First-principles data

Calculations on Cs$_2$AuAs (Cmcm) with DFT (PBEsol) (remark: doubtful) yield an average high-frequency dielectric constant of 7.591 and a directionally averaged long-wavelength refractive index of 2.755.
Calculations on CsRb$_2$KH$_4$ (Cmmm) with DFT (r2SCAN) yield an average high-frequency dielectric constant of 2.711 and a directionally averaged long-wavelength refractive index of 1.647.
With r²SCAN+D3(BJ), we obtain for K$_2$NaH$_2$F (Cm) an average high-frequency dielectric constant of 2.423 and a directionally averaged long-wavelength refractive index of 1.557.
With DFT (PBEsol), we obtain for Al$_7$As$_5$Sb$_2$ (I$\bar{4}$m2) (remark: doubtful) an average high-frequency dielectric constant of 10.40, an average κ$_L$ at 300 K of 27.57 W/mK, a κ$_{lat}$ ⊥ c at 300 K of 33.13 W/mK, an average κ$_L$ at 300 K (isotopically pure) of 27.81 W/mK and a directionally averaged long-wavelength refractive index of 3.224.
Calculations on Cs$_3$KAu$_2$P$_2$ (Pm) with DFT (PBEsol) (remark: doubtful) yield an average high-frequency dielectric constant of 7.442 and a directionally averaged long-wavelength refractive index of 2.728.
Calculations on GaAl$_2$B$_2$N$_5$ (Cm) with DFT (r2SCAN) yield an average high-frequency dielectric constant of 4.764 and a directionally averaged long-wavelength refractive index of 2.183.
Calculations on Sc$_2$S$_3$ (C2/m) (under uniaxial strain of -1.5% in the [010] direction) with r²SCAN+D3(BJ)-ATM yield an average high-frequency dielectric constant of 7.197 and a directionally averaged long-wavelength refractive index of 2.683.
With PBEsol+D3(BJ)-ATM, we obtain for MgScNO (P4/mmm) (remark: doubtful) an average high-frequency dielectric constant of 7.800 and a directionally averaged long-wavelength refractive index of 2.793.
With EV93, we obtain for Mg$_3$HgS$_4$ (Cmmm) (remark: doubtful) an average high-frequency dielectric constant of 6.488 and a directionally averaged long-wavelength refractive index of 2.547.
Calculations on CdIn$_4$P$_4$Se (R3m) with DFT (r2SCAN) (remark: doubtful) yield an average high-frequency dielectric constant of 9.213 and a directionally averaged long-wavelength refractive index of 3.035.
Calculations on BeCdSi2As4 (I-4) with DFT (PBEsol) (remark: doubtful) yield an average high-frequency dielectric constant of 12.58 and a directionally averaged long-wavelength refractive index of 3.547.
Calculations on Ba$_3$SiSe$_2$S$_2$O (Cm) with r²SCAN+D3(BJ)-ATM yield an average high-frequency dielectric constant of 4.483 and a directionally averaged long-wavelength refractive index of 2.117.
Calculations on MgSnN2 (Cm) (on the lattice of MgGeN2) with DFT (PBEsol) (remark: doubtful) yield an average high-frequency dielectric constant of 5.925 and a directionally averaged long-wavelength refractive index of 2.434.
With DFT (r2SCAN), we obtain for As2Te5 (Fdd2) (remark: doubtful: it relaxed to a cell whose proportions differ from the given one's by over 8%) an average high-frequency dielectric constant of 7.398 and a directionally averaged long-wavelength refractive index of 2.720.
Calculations on Na2H2I3Br (Fmm2) with DFT (PBEsol) yield an average high-frequency dielectric constant of 3.990 and a directionally averaged long-wavelength refractive index of 1.998.
Calculations on HfTiRuPtSb2 (Cc) with DFT (r2SCAN) (remark: doubtful) yield an average high-frequency dielectric constant of 16.73 and a directionally averaged long-wavelength refractive index of 4.090.
With r²SCAN+D3(BJ), we obtain for KAcSeTe (R3m) an average high-frequency dielectric constant of 4.880, a directionally averaged long-wavelength refractive index of 2.209 and a Δn (n$_e$ − n$_o$) of -0.266.
With DFT (PBEsol), we obtain for Be2Si2PSb3 (C2) (remark: doubtful) an average high-frequency dielectric constant of 13.37 and a directionally averaged long-wavelength refractive index of 3.657.
Calculations on Cd2AlPN4 (Pmn21) with DFT (PBEsol) (remark: doubtful) yield an average high-frequency dielectric constant of 5.914 and a directionally averaged long-wavelength refractive index of 2.432.
Calculations on SrNbNO$_2$ (P4mm) with DFT (r2SCAN) yield an average high-frequency dielectric constant of 4.947, a directionally averaged long-wavelength refractive index of 2.224 and a Δn (n$_e$ − n$_o$) of 0.070.
Calculations on CaZn$_2$H$_3$O$_3$F$_3$ (Cm) with DFT (r2SCAN) yield an average high-frequency dielectric constant of 2.467 and a directionally averaged long-wavelength refractive index of 1.571.
Experimentally, unstrained HgCdC4N4S4 (I-4) has a refractive index of 1.9814 (single crystal, at 589.3 nm, in the basal plane, 293 K). With r²SCAN+D4, we obtain for HgCdC$_4$N$_4$S$_4$ (I$\bar{4}$) (under uniaxial strain of +3% in the [100] direction) an average high-frequency dielectric constant of 3.418 and a directionally averaged long-wavelength refractive index of 1.849.
With r²SCAN+D3(BJ)-ATM, we obtain for SrTaF7 (P21/m) an average high-frequency dielectric constant of 2.403 and a directionally averaged long-wavelength refractive index of 1.550.
In experiments on Ge3N4 (Fd-3m), the refractive index is 2.4 (Brillouin scattering combined with laser ultrasonics). With r²SCAN+D3(BJ), we obtain for Ge$_3$N$_4$ (I$\bar{4}$3d) an average high-frequency dielectric constant of 5.274, a directionally averaged long-wavelength refractive index of 2.296 and a Δn (n$_e$ − n$_o$) of 0.000.